| formula | space group | case | theory | atomic volume [Å³ per atom] | experiment |
|---|---|---|---|---|---|
| triclinic Fe3Sn2Ge3 (iron tin germanide) | P-1, No. 2 | - | r2SCAN | 17.4 | - |
| triclinic V5O9 (vanadium oxide) | P1, No. 1 | - | r²SCAN+U | 10.1 | V5O9 (P-1): volume 10.09 Å³/atom (diffraction) |
| tetragonal RhPdSb (rhodium palladium antimonide) | P4/nmm, No. 129 | - | r2SCAN | 17.6 | - |
| monoclinic KTlSe3 (potassium thallium selenide) | P21/c, No. 14 | - | r2SCAN | 32.9 | - |
| tetragonal KBe4P3 (potassium beryllium phosphide) | P4/mmm, No. 123 | - | LAK | 15.7 | - |
| RuSbS | P21/c | - | r²SCAN+rVV10 | 18.3 | - |
| orthorhombic MnFe3O5 (manganese iron oxide) | Cmcm, No. 63 | - | r²SCAN+U | 10.2 | - |
| β-As4S4 | - | - | HSE06+D3 | 23.3 | volume 25.38 Å³/atom (diffraction) |
| monoclinic P4S6 | P21/m, No. 11 | - | r²SCAN+D4 | 23.9 | - |
| rhombohedral Mo2O3 (molybdenum oxide) | R-3c, No. 167 | - | r2SCAN | 10.5 | - |
| tetragonal Fe2B | I4/mcm | - | r2SCAN | 9.1 | volume 9.24 Å³/atom (diffraction) |
| orthorhombic MgNiGe (magnesium nickel germanide) | Pnma, No. 62 | - | r2SCAN | 14.9 | volume 15.25 Å³/atom (293 K, diffraction) |
| YAu | Cmcm | - | r2SCAN | 23.8 | YAu (Pm-3m): volume 22.54 Å³/atom (diffraction) |
| tetragonal Ga4SnSb2Se | I-42m, No. 121 | - | r²SCAN+rVV10 | 27.5 | - |
| orthorhombic Ta-Co-Ni compound TaCoNi2 | Pmmn, No. 59 | - | r2SCAN | 12.1 | - |
| Y3Al3V2O12 | Ia-3d | - | r²SCAN+U | 11.3 | - |
| monoclinic Mn2O(PO4) | C2/c, No. 15 | - | r²SCAN+U | 11.6 | - |
| GdFeAl4 | Pmma | - | r2SCAN | 17.3 | - |
| hexagonal Ta2GaN (tantalum gallium nitride) | P63/mmc, No. 194 | - | r2SCAN | 13.6 | - |
| perovskite KVF3 | Pm-3m | - | r²SCAN+U | 14.2 | volume 14.10 Å³/atom (diffraction) |
| MnB2O4 | P21/c | - | r²SCAN+U | 8.3 | - |
| hexagonal YZrCo6B4 (yttrium zirconium cobalt boride) | P6/mmm, No. 191 | - | r2SCAN | 10.5 | - |
| Li6ZnO4 | P42/nmc | - | r2SCAN | 8.9 | - |
| cubic ordered GaAs0.875P0.125 | F-43m, No. 216 | - | HSE06 | 22.6 | - |
| monoclinic V12O29 (vanadium oxide) | C2/m, No. 12 | - | r²SCAN+U | 11.8 | - |
| monoclinic Zn2TeO5 | C2/c, No. 15 | - | r2SCAN | 11.2 | - |
| trigonal Sc-Co-Sn compound Sc3Co8Sn | P3m1, No. 156 | spin polarisation off | r2SCAN | 13.0 | - |
| Ni5Pd12Zn | Cmmm | - | r2SCAN | 13.8 | - |
| trigonal Fe3Al2Ge (iron aluminum germanide) | P-3m1, No. 164 | - | r2SCAN | 12.2 | - |
| orthorhombic Ta3GaSi (tantalum gallium silicide) | Pmc21, No. 26 | - | r2SCAN | 16.0 | - |
| cubic Y-Au-Al compound Y4AuAl12 | Im-3m, No. 229 | - | r2SCAN | 19.1 | - |
| SrHfP2 | R-3m | - | r2SCAN | 22.7 | - |